Q: What does HSE06@PBE give for Ga3AlO6 in R3 ((10-10) plane strained biaxially by +0.8%)?
A: The computed lowest direct bandgap is 5.076 eV.
Experiment gives Al0.5Ga1.5O3 (alloy, monoclinic beta, C2/m) a band gap of 5.15 eV (film, XPS energy loss onset).

Task: estimate the GGA-PBEsol result for Cd6HfCa in P4/mmm (under uniaxial strain of +1.6% in the [100] direction).
Answer: volume per atom 21.9 A^3/atom

Task: estimate the PBE+U result for β-Zn2V2O7 in C2/m (+1% biaxial strain in the (010) plane) (remark: doubtful).
Answer: m_h* (harmonic average over directions) 2.557 m₀

Task: estimate the r2SCAN+rVV10 result for PAsO4 in Pnma ((001) plane strained biaxially by -1.6%).
Answer: electron effective mass m* 1.18 m₀